Within r²SCAN+rVV10, Zn2RuY3 in P4/mmm is found to have an E_f of -0.4 eV per atom.
Within PBEsol, K2SeSO8 in P1 is found to have a static dielectric constant of 6.
Within HSE06, Ni2PtAg3Bi6 in R-3 is found to have a computed bandgap energy of 0.0 eV.
W2TiN3 in P63mc (keeping the TiNb2N3 lattice) was studied in HSE12+SOC, where its computed bandgap energy equals 0.0 eV.
zinc-blende GaAs in F-43m (+3.6% uniaxial strain along [111]) was studied in Tersoff (force field), where its atomic volume equals 23 Å3/atom. In the lab, unstrained GaAs (F-43m) shows a volume of 22.59 Å³/atom (diffraction).
Within HSE06, rutile-type zirconium oxide in P42/mnm is found to have a computed bandgap energy of 5.2 eV. Experimentally, ZrO2 (P21/c) has a band gap of 5.5 eV.
Within r2SCAN, ordered Mg0.5Zn0.5O in C222 is found to have a ρ of 4.279 g/cm3, an average nearest-neighbor distance of 1.968 Å, a lattice parameter along the a axis of 4.527 Å, a b lattice parameter of 13.74 Å, a c of 4.554 Å and a Mg-site bond length averaged over the 4 nearest neighbours of 1.964 Å.
GaCuCa2 in Fm-3m was studied in HSE06, where its lowest optical-branch frequency at the BZ center (negative for an imaginary mode) equals 57.39 cm-1.
Within SevenNet-0 (machine-learned potential), ZnPd3Mg2 in P4/mmm (remark: doubtful: it relaxed to a cell whose proportions differ from the given one's by over 8%) is found to have a bulk modulus of 110 GPa.
NiAs-type aluminium phosphide (under an applied pressure of 8 GPa) was studied in OFR2, where its atomic volume equals 15 Å3/atom.
BiTeF in P63mc was studied in r2SCAN (remark: without LO-TO splitting), where its top zone-centre optical mode equals 213 cm-1.
K3Mg2BiO6 in C2/m was studied in PBEsol, where its lowest optical-branch frequency at the BZ center (negative for an imaginary mode) equals 111.1 cm-1.
Within TM, La3Cs3TeS5 in Cm is found to have an atomic volume of 34 Å3/atom.
RhCo4Ta3 in Cmmm was studied in HSE06, where its atomic volume equals 13 Å3/atom.
ordered Cs0.5Rb0.5YO2 in P-6m2 was studied in WC, where its computed bandgap energy equals 3.1 eV.
Ga2SrS2Se2 in Cccm was studied in PBEsol, where its lowest optical-branch frequency at the BZ center (negative for an imaginary mode) equals 51.23 cm-1, its ⟨ε∞⟩ equals 6.113 and its mean long-wavelength refractive index equals 2.472.
FeCo2Ga in Fm-3m was studied in r2SCAN, where its density of states N(E) averaged over approximately EF ± 0.2 eV equals 0.399 states/eV per atom, its average electron speed at the Fermi level equals 4.906 10⁵ m/s, its spin polarization near the Fermi level equals -7.75 % and its maximum site-projected spin moment equals 2.961 μ_B.
PtSSe in C2/m (under biaxial strain of -1.2% in the (100) plane) was studied in r²SCAN+D3(BJ), where its energy difference ΔE with respect to the unstrained lattice equals 3.848 meV atom⁻¹ and its mean biaxial stress (tension positive) equals -2.439 GPa.
GaY4As5 in Imm2 was studied in r2SCAN (remark: doubtful), where its harmonic mean of the directional hole effective masses equals 1.006 m₀.
Within r2SCAN, coesite (silicon dioxide) (under biaxial strain of -1% in the (010) plane) is found to have an atomic volume of 11 Å3/atom. Experimentally, unstrained SiO2 (C2/c) has a volume of 11.38 Å³/atom (diffraction).
Within HSE06, RhPtB2 in I-4m2 is found to have an E_f of -0.1 eV per atom.
Zr3Se4Te2 in P-3m1 (keeping the Sn3Se4Te2 lattice) was studied in rVV10 (remark: doubtful: the gap is so narrow that the bands may be crossed or inverted), where its computed bandgap energy equals 0.1 eV.
Mn2Sr2OTe2F2 in I4/mmm (uniaxial strain ∥ [110]: -0.5%) was studied in HSE06, where its atomic volume equals 20 Å3/atom.
Within r²SCAN+D3(BJ)-ATM, SrSe3 in Pc (remark: doubtful: it includes the strain energy of another functional's geometry) is found to have an E_f of -1.2 eV per atom.